DFT (r2SCAN) gives As on the Ta site in TiAl3-type TaPd$_{3}$ (sublattice concentration 1/9) a lattice parameter along the a axis of 3.901 angstrom, a cell length c of 7.984 angstrom, an average bond length at the dopant site (12 nearest neighbors) of 2.804 angstrom and a relative change in volume per atom of 0.055 %.

DFT (r2SCAN) gives Cd substituting for Mg in CaMgAg5 [I-4m2] (1 in 4) a lattice parameter along the a axis of 7.166 angstrom, a cell length c of 5.416 angstrom, an average bond length at the dopant site (10 nearest neighbors) of 2.903 angstrom and a relative change in volume per atom of 0.396 %.

DFT (PBEsol) gives Ba$_{2}$AuCu [Amm2, orthorhombic] a lattice parameter along the a axis of 4.584 angstrom, a cell parameter along the b axis of 4.527 angstrom, a cell length c of 12.09 angstrom, a ρ$_{calc}$ of 7.084 g/cm3, an average nearest-neighbor distance of 2.988 angstrom and a shortest interatomic distance of 2.691 angstrom.

DFT (r2SCAN) gives BaTeSe [Imm2, orthorhombic] a lattice parameter along the a axis of 4.468 angstrom, a cell parameter along the b axis of 5.518 angstrom and a cell length c of 17.56 angstrom.

DFT (r2SCAN) predicts that InGa$_{3}$P$_{2}$As$_{2}$ [P-4m2, tetragonal] has a lattice parameter along the a axis of 3.998 angstrom and a cell length c of 11.39 angstrom.

DFT (r2SCAN) gives Pb substituting for Sb in BaSrAgSb [F-43m] (1 in 8) a lattice parameter along the a axis of 8.141 angstrom, an average bond length at the dopant site (8 nearest neighbors) of 3.556 angstrom and a relative change in volume per atom of 0.027 %.

DFT (r2SCAN) predicts that Ti6Cu5Al [P4mm] has a lattice parameter along the a axis of 3.038 angstrom and a cell length c of 18.88 angstrom.

DFT (r2SCAN) gives P substituting for Al in AgAlO2 [Pna21] (1 in 8) a lattice parameter along the a axis of 5.400 angstrom, a cell parameter along the b axis of 7.136 angstrom, a cell length c of 5.400 angstrom, an average bond length at the dopant site (4 nearest neighbors) of 1.538 angstrom and a relative change in volume per atom of 2.159 %.

DFT (r2SCAN) gives P on the N site (site 2 of 2) in Hf$_{8}$Al$_{2}$C$_{3}$N$_{3}$ [P-3m1, trigonal] (sublattice concentration 1/9) a lattice parameter along the a axis of 3.268 angstrom, a cell length c of 24.84 angstrom, an average bond length at the dopant site (6 nearest neighbors) of 2.415 angstrom and a relative change in volume per atom of 1.935 %.

DFT (r2SCAN) predicts that Li on the Pd site (next to 3 Ca and 6 In) in CaPdIn [P31m, trigonal] (sublattice concentration 1/9) has a lattice parameter along the a axis of 7.525 angstrom, a cell length c of 4.161 angstrom, an average bond length at the dopant site (9 nearest neighbors) of 2.946 angstrom and a relative change in volume per atom of 0.599 %.

DFT (r2SCAN) predicts that In on the Si site in Sc$_{6}$SiS$_{5}$ [C2/m, monoclinic] (sublattice concentration 1/4) has a lattice parameter along the a axis of 6.468 angstrom, a cell parameter along the b axis of 11.19 angstrom, a cell length c of 6.462 angstrom, an average bond length at the dopant site (6 nearest neighbors) of 2.744 angstrom and a relative change in volume per atom of 0.880 %.

DFT (r2SCAN) predicts that SrIr2Si2 [Fmmm] has a lattice parameter along the a axis of 5.846 angstrom, a cell parameter along the b axis of 5.847 angstrom, a cell length c of 10.47 angstrom, a ρ$_{calc}$ of 9.808 g/cm3, an average nearest-neighbor distance of 2.568 angstrom and an average distance from Sr to its 16 nearest neighbors of 3.287 angstrom.

DFT (r2SCAN) gives Mn on the Co site in Sc$_{2}$RuCo [Fm-3m, cubic] (sublattice concentration 1/8) (remark: doubtful) a lattice parameter along the a axis of 6.353 angstrom, an average bond length at the dopant site (8 nearest neighbors) of 2.833 angstrom and a relative change in volume per atom of 2.615 %.

DFT (r2SCAN) predicts that FeRhNi$_{2}$ [P4/mmm, tetragonal] has a lattice parameter along the a axis of 3.595 angstrom and a cell length c of 3.676 angstrom.

DFT (r2SCAN) gives Cd on the Ga site (site 2 of 3) in Cu$_{4}$Ga$_{3}$AlO$_{8}$ [P2/m, monoclinic] (sublattice concentration 1/6) a lattice parameter along the a axis of 5.212 angstrom, a cell parameter along the b axis of 2.989 angstrom, a cell length c of 11.36 angstrom, an average bond length at the dopant site (6 nearest neighbors) of 2.178 angstrom and a relative change in volume per atom of 3.890 %.

DFT (r2SCAN) predicts that D022 MoNi$_{3}$ has a lattice parameter along the a axis of 3.544 angstrom and a cell length c of 7.359 angstrom.

DFT (r2SCAN) gives Ti on the Ga site (site 1 of 2) in MnGa$_{2}$S$_{3}$Te [P1, triclinic] (sublattice concentration 1/10) a lattice parameter along the a axis of 5.548 angstrom, a cell parameter along the b axis of 5.740 angstrom, a cell length c of 6.550 angstrom, an average bond length at the dopant site (4 nearest neighbors) of 2.432 angstrom and a relative change in volume per atom of 0.705 %.

DFT (PBEsol) gives Zn on the Al site in 211 MAX phase Ta$_{2}$AlC (sublattice concentration 1/8) a lattice parameter along the a axis of 3.069 angstrom, a cell length c of 13.86 angstrom, an average bond length at the dopant site (12 nearest neighbors) of 2.953 angstrom and a relative change in volume per atom of -0.113 %.

DFT (r2SCAN) gives Sr on the Ca site in dicalcium cuprate [Immm, orthorhombic] (sublattice concentration 1/10) a lattice parameter along the a axis of 3.276 angstrom, a cell parameter along the b axis of 3.800 angstrom, a cell length c of 12.15 angstrom, an average bond length at the dopant site (7 nearest neighbors) of 2.530 angstrom and a relative change in volume per atom of 1.719 %.

DFT (r2SCAN) gives Bi on the vanadium site in A15 V$_{3}$Pt [Pm-3n, cubic] (sublattice concentration 1/24) a lattice parameter along the a axis of 4.824 angstrom, an average bond length at the dopant site (14 nearest neighbors) of 2.892 angstrom and a relative change in volume per atom of 2.569 %.

r2SCAN+D3(BJ) predicts that I on the Te site (site 2 of 3) in Sb$_{4}$Te$_{3}$ [C2/m, monoclinic] (sublattice concentration 1/18) has a lattice parameter along the a axis of 7.492 angstrom, a cell parameter along the b axis of 4.346 angstrom, a cell length c of 27.85 angstrom, an average bond length at the dopant site (3 nearest neighbors) of 3.242 angstrom and a relative change in volume per atom of 0.579 %.

DFT (r2SCAN) predicts that Au substituting for Al in 2H-CuAlO2 [P63/mmc] (1 in 8) has a lattice parameter along the a axis of 2.910 angstrom, a cell length c of 11.33 angstrom, an average bond length at the dopant site (6 nearest neighbors) of 2.135 angstrom and a relative change in volume per atom of 4.988 %.

DFT (r2SCAN) predicts that Ni$_{2}$AuSn$_{4}$ [R-3m, rhombohedral] has a lattice parameter along the a axis of 4.235 angstrom and a cell length c of 26.62 angstrom. Experimentally, Ni2AuSn4 (R-3m) has a = 4.226 Å (diffraction).

DFT (r2SCAN) gives N on the C site in V$_{4}$C$_{2}$PS [P-6m2, hexagonal] (sublattice concentration 1/8) a lattice parameter along the a axis of 3.092 angstrom, a cell length c of 10.73 angstrom, an average bond length at the dopant site (6 nearest neighbors) of 2.058 angstrom and a relative change in volume per atom of -0.090 %.

hybrid DFT (HSE06) predicts that LiBiF$_{4}$ [I4$_{1}$/a, tetragonal] has a lattice parameter along the a axis of 5.288 angstrom and a cell length c of 11.25 angstrom. Experimentally, it has a = 5.301, c = 11.319 Å (diffraction).

DFT (r2SCAN) predicts that Y on the Zr site in PZT 50/50 [Cm, monoclinic] (sublattice concentration 1/4) has a lattice parameter along the a axis of 6.080 angstrom, a cell parameter along the b axis of 5.874 angstrom, a cell length c of 7.932 angstrom, an average bond length at the dopant site (6 nearest neighbors) of 2.224 angstrom and a relative change in volume per atom of 2.534 %.

hybrid DFT (HSE06) predicts that N on the O site (3-fold site) in LuBiO$_{4}$ [C2/c, monoclinic] (sublattice concentration 1/16) has a lattice parameter along the a axis of 7.223 angstrom, a cell parameter along the b axis of 11.06 angstrom, a cell length c of 5.198 angstrom, an average bond length at the dopant site (3 nearest neighbors) of 2.241 angstrom and a relative change in volume per atom of 1.083 %.

DFT (r2SCAN) gives Al substituting for Ge in Sn4GeSi3 [Amm2] (1 in 4) a lattice parameter along the a axis of 4.274 angstrom, a cell parameter along the b axis of 8.450 angstrom, a cell length c of 12.21 angstrom, an average bond length at the dopant site (4 nearest neighbors) of 2.627 angstrom and a relative change in volume per atom of 0.263 %.

r2SCAN+D3(BJ) gives PdTaF$_{6}$ [C2/m, monoclinic] a lattice parameter along the a axis of 7.913 angstrom, a cell parameter along the b axis of 5.942 angstrom, a cell length c of 5.362 angstrom, a ρ$_{calc}$ of 5.630 g/cm3, an average nearest-neighbor distance of 1.946 angstrom and a β (conventional cell) of 110.1 degrees.

DFT (PBEsol) predicts that Cd4 S1 Se1 Te2 [Amm2, #38] has a lattice parameter along the a axis of 4.411 angstrom, a cell parameter along the b axis of 8.824 angstrom, a cell length c of 12.41 angstrom, a ρ$_{calc}$ of 5.611 g/cm3, an average nearest-neighbor distance of 2.639 angstrom and an average distance from Cd to its 4 nearest neighbors of 2.700 angstrom.

DFT (r2SCAN) gives manganese distannide [I4/mcm, tetragonal] a lattice parameter along the a axis of 6.791 angstrom, a cell length c of 5.434 angstrom, a ρ$_{calc}$ of 7.749 g/cm3, an average nearest-neighbor distance of 2.825 angstrom and an average distance from Mn to its 10 nearest neighbors of 2.846 angstrom. As measured, it has a = 6.659 Å (CuAl2 (C16) type, X-ray diffraction).

DFT (r2SCAN) predicts that LaPd$_{4}$Zn$_{8}$ [C2/m, monoclinic] has a lattice parameter along the a axis of 10.31 angstrom, a cell parameter along the b axis of 8.795 angstrom and a cell length c of 5.419 angstrom.